First-principles data

- orthorhombic Sc4Se3SCl4 (Fmm2), (001) plane strained biaxially by -2%: r2SCAN+D3(BJ) calculated Eg^dir 1.645 eV
- BaO2 (Cmcm), -1.2% uniaxial strain along [010]: B3LYP calculated Eg^dir 4.669 eV
- cubic Na3TeF (Pm-3m), +3.6% strain along [111], no Poisson relaxation: SCAN0 calculated Eg^dir 4.355 eV
- orthorhombic BiSbIn2O6 (Pmn2_1), +2% strain along [001], no Poisson relaxation: DD-RSH-CAM+SOC calculated Eg^dir 3.492 eV
- monoclinic CdZn3O2S2 (C2), (001) plane strained biaxially by +1%: HSE06 calculated Eg^dir 2.100 eV, energy relative to the unstrained structure 1.188 meV per atom, mean in-plane stress σ∥ (positive = tensile) 1.145 GPa
- cubic MgS2 (Pa-3), (001) plane strained biaxially by +2%: HSE06 calculated Eg^dir 3.755 eV
- orthorhombic ZnSr2O3 (Imm2): HLE17 calculated Eg^dir 2.906 eV
- InGa3AsSb3 (R3m): MVS (remark: doubtful: the gap is so narrow that the bands may be crossed or inverted) calculated Eg^dir 0.090 eV
- Mg3Cd3Se2Te4 (P3m1), -0.5% biaxial strain in the (0001) plane: r2SCAN calculated Eg^dir 1.460 eV
- trigonal Sn3GeS2Se6 (P3m1), uniaxial strain ε = -1.2% along [1-100]: HSE12 calculated Eg^dir 1.251 eV
- monoclinic Pb2Sn2S2TeSe (Pm), uniaxial strain ε = +1.2% along [100]: GW (G0W0 from PBEsol) calculated Eg^dir 1.287 eV
- orthorhombic Al2Ga3AsSb4 (Imm2), uniaxial strain ε = -0.75% along [010]: evGW0@r2SCAN calculated Eg^dir 1.195 eV
- tetragonal Pb4GeS3Se2 (I4mm), constrained to the Pb4SnS3Se2 lattice: HSE06 calculated Eg^dir 1.041 eV
- rhombohedral Zn3MgS3Se (R3m): PBEsol calculated Eg^dir 1.977 eV
- trigonal GaGeO3 (P-31m), uniaxial strain ε = -3.6% along [11-20]: HSE06 calculated Eg^dir 4.243 eV
- orthorhombic CdMg2Se2Te (Cmc2_1): HSE06 calculated Eg^dir 2.778 eV
- tetragonal BNbO4 (I-4): HSE06 calculated Eg^dir 6.463 eV
- monoclinic InTlAg2I4 (P2/m): r2SCAN50 calculated Eg^dir 4.684 eV
- monoclinic Sn2Cd2P3Sb (C2), (010) plane strained biaxially by +4.5%: HISS calculated Eg^dir 0.767 eV, energy relative to the unstrained structure 28.25 meV per atom, mean in-plane stress σ∥ (positive = tensile) 3.574 GPa
- cubic AlGa3N4 (P-43m), uniaxial strain ε = +0.8% along [001]: PBEsol calculated Eg^dir 2.263 eV [measured: AlGa3N4 (alloy, P63mc): band gap = 3.95 eV (film, 106 nm, 300 K, spectroscopic ellipsometry)]
- CdZn2STeSe (C2): HSE06 calculated Eg^dir 1.837 eV
- tetragonal AlCs2H5 (P4/mmm): LDA calculated Eg^dir 2.569 eV
- monoclinic BaThRbCsS4 (P2/m): LDA+SOC calculated Eg^dir 2.060 eV
- monoclinic SnSi4O9 (C2), constrained to the SnGe4O9 lattice: DD-RSH-CAM calculated Eg^dir 6.576 eV
- orthorhombic CdMgSSe (Pmm2): RS-DDH calculated Eg^dir 2.867 eV
- hexagonal AlScCO (P6_3mc): HSE06 calculated Eg^dir 3.448 eV
- trigonal Ga5InP5Sb (P3m1), (0001) plane strained biaxially by +1.2%: HSE06 calculated Eg^dir 0.418 eV, energy relative to the unstrained structure 3.443 meV per atom, mean in-plane stress σ∥ (positive = tensile) 2.003 GPa
- tetragonal CuBiSeO (P4/nmm), at 12 GPa: HSE06 calculated Eg^dir 1.956 eV
- tetragonal ZnMgO2 (P4/mmm), uniaxial strain ε = -3% along [110]: B3LYP calculated Eg^dir 5.126 eV [measured: ZnMgO2 (alloy, P63mc): band gap = 4.5 eV (film)]
- rhombohedral YCsSSe (R3m): HSE06 calculated Eg^dir 3.449 eV
- trigonal CdSr2I6 (P-31m), at 1.5 GPa: LAK calculated Eg^dir 2.837 eV
- orthorhombic CaSrBaF6 (Imm2): evGW0@r2SCAN calculated Eg^dir 10.56 eV